Calculated properties

HSE06 gives Al₂GaPO₇ [Cm, no. 8] a calculated bandgap energy of 6.7 eV.
HSE06 gives Pb₆CdSTe₆ [R3m, no. 160] a calculated bandgap energy of 1.0 eV.
HSE06 gives Hf₂Ti₂CN₃ [P3m1, no. 156] a calculated bandgap energy of 0.0 eV.
HSE06 predicts that HfNb2TiN2 [Pm] has a calculated bandgap energy of 0.0 eV.
vdW-DF3-opt2 gives Ta₂CSe₂ [R3̄m, no. 166] a calculated bandgap energy of 0.0 eV.
r²SCAN+D3(BJ) gives V2TiMoS8 [Pmm2] a calculated bandgap energy of 0.0 eV.
When unstrained ZnO (phase not stated) is measured, the band gap is 3.44 eV (direct, extrapolated to 0 K). r²SCAN0 predicts that ZnO [P63mc] (+1% biaxial strain in the (11-20) plane, other dimensions held) has a calculated bandgap energy of 3.4 eV.
WC predicts that AgPbBrCl₂ [Pm, no. 6] has a calculated bandgap energy of 2.2 eV.
HSEsol+SOC predicts that YPd₂Al [P6₃/mmc, no. 194] has a calculated bandgap energy of 0.0 eV.
In the lab, Ti (Im-3m) shows a band gap of 0 eV (β (bcc), metallic, no gap). HSE06 gives Ti [Im-3m] a calculated bandgap energy of 0.0 eV.
DD-RSH-CAM gives Mg2C3 [C2/m] a calculated bandgap energy of 2.7 eV.
When CdTe (F-43m) is measured, the band gap is 1.5 eV (bulk). HSE06 gives cinnabar-type CdTe a calculated bandgap energy of 1.0 eV.
When Ca3Si0.5Ge0.5O (alloy, Pnma) is measured, the band gap is 0.84 eV (diffuse reflectance). r²SCAN0 predicts that ordered Ca₃Si₀.₅Ge₀.₅O [Imm2, no. 44] has a calculated bandgap energy of 1.3 eV.
PBEsol gives LiAgO₂ [C2/m, no. 12] a calculated bandgap energy of 0.6 eV.
LDA gives Pb₅SnS₅Se [P3m1, no. 156] (remark: doubtful: the gap is so narrow that the bands may be crossed or inverted) a calculated bandgap energy of 0.1 eV.
HSE06 predicts that Y₂InGaSe [Cm, no. 8] has a calculated bandgap energy of 0.0 eV.